First-principles data

Crystal & Symmetry & Case & measured & Method & Remark & Result \\
\hline
tetragonal Ti2VO6 & P42/mnm & - & - & hybrid DFT (HSE06) & - & calculated minimum vertical gap between the valence and conduction bands 2.83 eV \\
tetragonal RuOs2Al2Ge3 & P-4n2 & temperature: 300 & - & DFT (r2SCAN) & - & r2SCAN Boltzmann-transport lattice thermal conductivity κ_l along the best-conducting direction at 300 K 1.55 W/(m·K); mean κ_lat at 300 K with no phonon–isotope scattering (r2SCAN phonon BTE) 1.33 W/(m·K); four-phonon contribution to the total scattering rate of heat-carrying phonons at 300 K (BTE, r2SCAN) 20.6 %; cutoff MFP giving half of the total lattice thermal conductivity at 300 K by the BTE with the r2SCAN meta-GGA 11.1 nm; a-axis lattice thermal conductivity at 300 K (r2SCAN, phonon BTE) 1.55 W/(m·K); BTE-calculated b-direction phonon thermal conductivity κ_ph at 300 K in r2SCAN 1.55 W/(m·K) \\
rhombohedral Y3C2Cl2 & R-3m & spin-orbit: if heavy & - & anisotropic Eliashberg theory in r2SCAN & - & anisotropic Eliashberg T_c (r2SCAN, with any spin-orbit correction) 0.0 K \\
L12 CoNi3 & Pm-3m & - & - & DFT (r2SCAN) & - & ρ 9.25 g cm⁻³; E_hull (compound itself excluded from the hull) 38 meV/atom; E_coh 4.62 eV/atom; total density of states (TDOS) at E_F 1.47 per eV per atom \\
tetragonal CuAu2TaSe4 & P-42m & - & - & DFT (r2SCAN) & - & enthalpy of formation -0.4 eV/atom \\
tetragonal Cs2MgH2F2 & I4/mmm & - & - & hybrid DFT (HSE06) & - & average volume per atom 19 Å³/atom \\
tetragonal Sc2AsSe & I41/amd & - & - & DFT (r2SCAN) & - & ρ 4.95 g cm⁻³; E_hull (compound itself excluded from the hull) 8 meV/atom; total density of states (TDOS) at E_F 0.41 per eV per atom \\
ScAlCO & R-3m & - & - & r2SCAN+rVV10 & - & total magnetic moment per atom 0.0 Bohr magnetons per atom \\
orthorhombic TiSnO4 & Cmm2 & - & - & DD-r2SCANH with spin-orbit coupling & - & DD-r2SCANH minimum direct gap minus fundamental gap 0.00 eV \\
cubic ordered Ga0.75Al0.25Sb & P-43m & - & - & MPB, on r2SCAN+rVV10 with the gap of HSE06 & the shortest wavelength that was tried & shortest anomalous-dispersion wavelength λ_min of a waveguide 1294 nm \\
stishovite (silicon(IV) oxide) & - & - & density = 4.29 g/cm³ (stishovite (rutile structure), 298 K), cohesive energy = 1809.7 kJ/mol (stishovite, 298 K, enthalpy of atomisation from thermochemical data) & DFT (r2SCAN) & - & ρ 4.27 g cm⁻³; E_hull (compound itself excluded from the hull) 143 meV/atom; E_coh 6.33 eV/atom \\
triclinic (H3O)Mn7FeO16 & P1 & - & - & r2SCAN+U & - & average volume per atom 10 Å³/atom \\
orthorhombic Cu4AlSi & Amm2 & spin-orbit: if heavy & - & DFT (r2SCAN) & - & electron-phonon resistivity at 300 K along the direction of highest conductivity 4.19 uOhm cm; ρ_max/ρ_min over crystal directions 2.06; phonon-limited resistivity at 77 K from the Ziman formula (r2SCAN, including any spin-orbit correction) 0.83 uOhm cm; r2SCAN phonon-limited temperature coefficient of resistivity α at 300 K with any correction for spin-orbit coupling 0.379 % per K; τ_Drude (300 K, r2SCAN, SOC-corrected where applicable) 25.2 fs; Drude plasma frequency from r2SCAN, SOC-corrected where applicable 5.54 eV \\
zinc-blende InP & F-43m & - & density = 4787 kg/m³ (cubic -43m), cohesive energy = 3.3 eV per atom (zincblende) & DFT (r2SCAN) & - & ρ 4.70 g cm⁻³; E_hull (compound itself excluded from the hull) -281 meV/atom; E_coh 3.27 eV/atom \\
Cr2SiO5 & I41/amd & temperature: 600, mass of: Cr, mass: 27.0 & - & Boltzmann equation in the hybrid HSE06, with Cr's mass set to 27 & without scattering by spins & average κ_L at 600 K (HSE06 BTE, one element's mass modified) 14.75 W/(m·K); maximum directional κ_lat at T = 600 K from the phonon BTE with HSE06 force constants and an artificial mass for one element 17.90 W/(m·K); HSE06 Boltzmann-transport lattice thermal conductivity κ_l along the poorest-conducting direction at 600 K after mass substitution on one element 8.46 W/(m·K); ratio of maximum to minimum directional lattice thermal conductivity at 600 K from the Boltzmann transport equation with HSE06 and a modified atomic mass for one element 2.12; HSE06-BTE mean phonon thermal conductivity κ_ph at 600 K with no isotope disorder and the mass of one element substituted 14.79 W/(m·K); κ_L along a at 600 K (HSE06 BTE, one element's mass changed) 17.90 W/(m·K) \\
cubic BaI2 (barium diiodide) & Pa-3 & - & BaI2 (Pnma): volume = 42.18 Å³/atom (diffraction) & hybrid DFT (HSE06) & - & average volume per atom 51 Å³/atom \\
rhombohedral Dy2PS & R-3m & - & - & DFT (r2SCAN) & - & minimum principal-axis plasma energy ħω_p,min 5.07 eV; second-highest principal plasma energy divided by the highest 1; α_sol (flat surface) 46 %; T_vis (daylight, 10 nm thick film) 82 %; localised surface plasmon Q factor (−ε_1/ε_2) for 633 nm light 0.00; reflectivity at 633 nm 3 % \\
monoclinic CuAu3Ga2Al2Te8 & P2/m & - & - & DFT (r2SCAN) & - & total magnetic moment per atom 0.0 Bohr magnetons per atom \\
orthorhombic Y2Co3Al9 & Cmcm & - & - & r2SCAN, from the Fermi surface & - & mean plasma frequency 2.82 eV \\
rhombohedral Cu3VTeS3 & R3m & - & - & DFT (r2SCAN) & - & total magnetic moment per atom 0.0 Bohr magnetons per atom \\
Pa2Fe3Co & Pmna & - & - & r2SCAN, from the optical spectrum & - & plasma frequency ω_p of the free electrons 2.17 eV \\
rhombohedral Mg3B5C & R32 & - & - & phonons alone in r2SCAN, at 300 K & - & r2SCAN electron mean free path at 300 K, including any spin-orbit correction 54.1 nm; resistivity due to electron-phonon scattering at 300 K 3.82 uOhm cm \\
tetragonal AgZn2AlSe4 & I-4 & - & - & HSE06+D3 & - & average volume per atom 23 Å³/atom \\
alpha-anhydrous magnesium chloride & R-3m & - & volume = 21.88 Å³/atom (diffraction) & r2SCAN+rVV10 & - & average volume per atom 22 Å³/atom \\
MgCd7Te16 & P-1 & - & - & phonons at Γ and the response to a field (r2SCAN+rVV10) & - & total (electronic + ionic) dielectric constant passed to AMSET 20.0; effective polar optical phonon energy ħω_po 15 meV \\
spinel magnesium cobaltite & - & temperature: 300, grain: 2000 & - & Boltzmann equation in r2SCAN & - & κ_l,avg (300 K, phonon BTE, r2SCAN) 64.19 W/(m·K); smallest principal value of the lattice thermal conductivity tensor at 300 K from the Boltzmann transport equation with r²SCAN 64.19 W/(m·K); ratio of maximum to minimum directional lattice thermal conductivity at 300 K from the Boltzmann transport equation with the r2SCAN functional 1.00; average frequency-normalised phonon linewidth at 300 K (Boltzmann transport, r2SCAN) 0.39 %; coherence fraction κ_C/(κ_P + κ_C) at 300 K from r2SCAN BTE calculations 1.67 %; κ_l,avg at T = 300 K and grain size d = 2000 nm from r²SCAN Boltzmann transport calculations 53.45 W/(m·K) \\
BaBi3O4SeBr & P4/nmm & - & - & DFT (r2SCAN) & - & calculated VBM–CBM gap 0.3 eV \\
In7Ir9S24 & C2/m & no spin & - & r2SCAN+rVV10 & - & calculated VBM–CBM gap 0.5 eV \\
NiPdO2 & Pmmm & temperature: 300 & - & r2SCAN+U & without scattering by electrons & maximum directional κ_L at 300 K from the r2SCAN+U phonon Boltzmann transport equation 114.06 W/(m·K); average lattice thermal conductivity of the isotopically pure crystal at 300 K (BTE, r2SCAN+U) 109.41 W/(m·K); r2SCAN+U phonon thermal conductivity in the a direction at 300 K from Boltzmann transport theory 114.06 W/(m·K); r2SCAN+U phonon thermal conductivity in the b direction at 300 K from the Boltzmann transport equation 88.68 W/(m·K); c-axis lattice thermal conductivity at 300 K from the Boltzmann transport equation with r2SCAN+U 85.46 W/(m·K) \\
β1-Cu3Al & Fm-3m & - & - & DFT (r2SCAN) & - & ρ 7.48 g cm⁻³; E_hull (compound itself excluded from the hull) 17 meV/atom; E_coh 4.00 eV/atom; total density of states (TDOS) at E_F 0.26 per eV per atom \\
monoclinic Pt2IrTeSe5 & Cm & - & - & DFT (r2SCAN) & - & incompressibility 54 GPa \\
tetragonal Cs2Cd2ZnSnSb4 & P42/mcm & no spin & - & hybrid DFT (HSE06) & - & average volume per atom 35 Å³/atom \\